Computed values

formula  symmetry  experiment  theory  volume per atom [A^3/atom]
FeCo3Ni3  R3m  -  PBEsol  10
La2Ir2Al3  C2/m  -  PBEsol  20
KNaLiLaI6  R3  -  B1WC  40
Ir2Rh  Immm  -  PBEsol  14
CsZn2BO3Cl2  R32  -  PBEsol+D3  22
CaNi4Sn2  I4/mcm  -  CHGNet 0.3.0 (machine-learned potential)  17
hexagonal perovskite Ba5Nb4O15  -  volume = 14.28 Å³/atom (298 K, diffraction)  MACE-MPA-0 (machine-learned potential)  15
Y4RuCu3  P4/mmm  -  PET-OMat-S (machine-learned potential)  21
TiSnS4  Imma  -  r2SCAN  22
Co2Pt2NiRh2  Pm  -  SevenNet-l3i5 (machine-learned potential)  13
Cs2MoOBr5  I4mm  -  PET-OMat-S+D3(BJ) (machine-learned potential)  34
Ag3Sb  P6_3/mmc  Ag3Sb (Pmm2): volume = 18.69 Å³/atom (diffraction)  r2SCAN+rVV10  19